Computed values

Task: estimate the HSE06 on r2SCAN+rVV10 geometries result for a free-standing (-101) film of 8 cation layers cut from monoclinic (P21/c) HfO2 (with 1 × (O replaced by 2 F) on each face per 35 Å² cell) (remark: this method missed its lab check; the k-mesh can miss a band edge).
Answer: ionisation energy from the bulk band edge (mean of both faces) 9.53 eV

Task: estimate the rev-vdW-DF2 result for the reaction WO(N(CH3)2)* → WO* + N(CH3)2* on W(110) (remark: this method puts whole depositions too far uphill).
Answer: reaction energy at infinite separation of the adsorbed species 0.81 eV

Task: estimate the r2SCAN+rVV10 result for wurtzite-structure Al₀.₆₇Sc₀.₃₃N containing 8.33 at.% magnesium and 8.33 at.% silicon relative to total cations (zero stress, one Al₂₄Sc₁₆Si₄Mg₄N₄₈ special quasirandom structure (SQS)).
Answer: average Born effective charge of Al perpendicular to the c axis 2.65 e, Z*_33(Al), mean, with axis 3 along c 2.76 e, average Born effective charge of Sc perpendicular to the c axis 2.98 e, Z*_33(Sc), mean, with axis 3 along c 3.25 e, average Born effective charge of Si perpendicular to the c axis 3.21 e and Z*_33(Si), mean, with axis 3 along c 3.38 e

Task: estimate the optB88-vdW//r2SCAN+rVV10 result for the reaction O-[C6H11]* + MoCl5 → O-MoCl4* + [C6H11]Cl at a full inhibitor layer of 3-hexyne (bound by hexyne + H* → C6H11*; 2.7 per nm²), less one molecule per cell, on amorphous TiO₂ film surface with an areal OH density of 4.1/nm² (simulation cell cross-section 1.46 nm²) (remark: not checked against measurements; an unconfirmed saddle; one patch of a glass that a learned potential made).
Answer: apparent barrier (transition state vs. separated reactants) -0.02 eV and activation barrier from the adsorbed state 1.34 eV

Q: What does ωB97M-V/SMD//B3LYP-D4 give for the second transition state in the aqueous cleavage of the Zn-O bond of Zn(OH)(H2O)2-OIn(OH)2(H2O) (a cluster model of an oxide of In, Ga, Zn or Sn, such as IGZO or ITO) by H3PO4 (3 further explicit waters, etchant at 1 mol/L, a path on which the metal first binds the new group; at this point: Zn-O breaks)?
A: The charge of the central Zn in Knizia's intrinsic atomic orbital scheme is 1.57 e and the intrinsic atomic orbital (IAO) charge of the departing oxygen is -0.92 e.

Task: estimate the r²SCAN result for TlCu₂Te₂ (space group I4/mmm).
Answer: a-axis lattice constant 4.013 angstrom and c lattice constant 15.523 angstrom
Experimentally, it has c = 15.21 Å (single crystal, single-crystal X-ray diffraction).

Q: What does GGA-PBEsol give for polar orthorhombic (Pca21) ZrO2 with Ba on 3.12% of the cation sites and compensating vacancies on 1.56% of the O sites ((111) film at +3% biaxial strain, one quasi-random Zr31BaO63 cell, single domain, axis 1 the long one and 3 along the polarization as counted from fluorite) (remark: not checked against measurements)?
A: The elastic constant C44 is 64 GPa, the elastic constant C55 is 35 GPa and the elastic constant C66 is 71 GPa.

Q: What does RPBE//rev-vdW-DF2 give for CH₂NH adsorbed on the Mo/N-terminated (001) surface of β-Mo₂N (remark: the same calculation in rev-vdW-DF2 missed its lab check)?
A: The adsorption energy (negative values indicate binding) is -1.49 eV and the ΔE_form with CH₄, NH₃ and H₂ gases as the energy reference is 0.97 eV.

Q: What does PBEsol on HSE06 geometries give for the Ga(N) defect in wurtzite GaN (space group P6₃mc) (charge +2, spin 1, about C3v symmetry, nucleus: Ga with 3 N at 1.90 to 1.92 Å and 1 Ga at 2.37 Å, 2.37 Å from the atom with the most spin, mean of 3 alike)?
A: The ⁶⁹Ga quadrupolar coupling constant C_Q is 38.8 MHz and the Voronoi spin population of the atom is 0.164 electrons.

Task: estimate the rev-vdW-DF2 result for the band of the skeletal bend at Hf bonded to three N and O (mixed with the skeletal bend at N bonded to two C and Hf; torsion of CH3 bonded to N; one mode per cell) at the reacting site after the step O-H* + Hf(NEtMe)4 → O-Hf(NEtMe)3* + HNEtMe on amorphous SiO₂ surface model (OH coverage = 4.1 nm⁻²) (supercell cross-section 1.5 nm²) (remark: such values missed their lab check in r2SCAN+rVV10; one small patch, and a learned potential made the glass; the product may have lower forms; less sure, as it couples to atoms that were held).
Answer: band position (harmonic approximation) 298 cm-1

Q: What does ωB97M-V/SMD//B3LYP-D4 give for the Ge(GeH₃)₂F–H + HF reaction in water (Ge–H cleavage, germanium cluster model) (microsolvated by 3 extra waters, 1 mol/L etchant, associative route) (remark: this method missed its lab check; ωB97M-V's barriers for Ge and SiGe are far above those from measured etch rates)?
A: The maximum Gibbs energy rise from the reactants or any minimum to a later transition state at 25 °C is 122.3 kJ/mol, the log10 of the Eyring rate constant per bond (s⁻¹) at 25 °C and 1 M etchant is -8.6 and the per-bond log_10(k_TST/L mol⁻¹ s⁻¹) at 25 °C in the dilute limit is -8.6.

Task: estimate the LAK on r2SCAN geometries result for a Zn atom (neighbours O at 1.87, 1.96, 2.02 and 2.05 Å; nearest metal Zn at 2.76 Å; 4.53 Å from the defect) at an O vacancy (charge +1; the missing O was bonded to 1 Ga and 3 Zn; nearest metals Zn at 1.6 Å, Zn at 1.9 Å, Zn at 2.2 Å, Ga at 3.2 Å and Zn at 3.2 Å) in amorphous Ga-Zn oxide (Ga:Zn = 1:2) (remark: a learned potential made the glass; this form is never the stable one in HSE06).
Answer: spin-up minus spin-down s-electron count in the atomic PAW sphere 0.005 electrons, p-electron spin moment of the atom within its PAW sphere 0.003 electrons and on-site d spin population (PAW sphere) 0.001 electrons

Task: estimate the HSE result for a Si dangling bond with three Si back-bonds near the SiO₂/Si₀.₇₅Ge₀.₂₅(001) interface, the Si₀.₇₅Ge₀.₂₅ strained to Si (0.8 Å from interface 2 on the Si₀.₇₅Ge₀.₂₅ side) (remark: one site in one model).
Answer: integrated spin density in charge state -1 0.00 μ_B, Si–Si bond length, the shortest bond of the Si atom, in charge state -1 2.379 angstrom and IAO charge of the Si atom, charge state -1 -0.29 e

Q: What does rev-vdW-DF2//r2SCAN+rVV10 give for the reaction Ni* + PEt3(g) → Ni(PEt3)* at the added Ni atom (originally bonded to 4 Cl) on NiCl₂(101̄4) + 1 NiCl₂ unit (1.44 nm^2 surface supercell) (remark: not checked against measurements; another spin state is close in energy)?
A: The reaction energy ΔE for taking up the ligand is -2.43 eV.

Task: estimate the scalar-relativistic LDA result for an isolated Br⁰–Rb⁰ atom pair (head-on impact, CM-frame energies, lowest electronic state obtained) (remark: not checked against measurements).
Answer: minimum internuclear distance at a collision energy of 1000 eV 0.621 angstrom and minimum internuclear distance at a collision energy of 3000 eV 0.4377 angstrom

Q: What does ωB97M-V//ωB97X-D3(BJ) give for the gas-phase dissociative ionization e⁻ + MnBr(CO)3 → Mn(CO)3 + Br⁺ + 2 e⁻ (remark: not checked against measurements)?
A: The reaction threshold energy from thermochemistry at 0 K is 15.25 eV.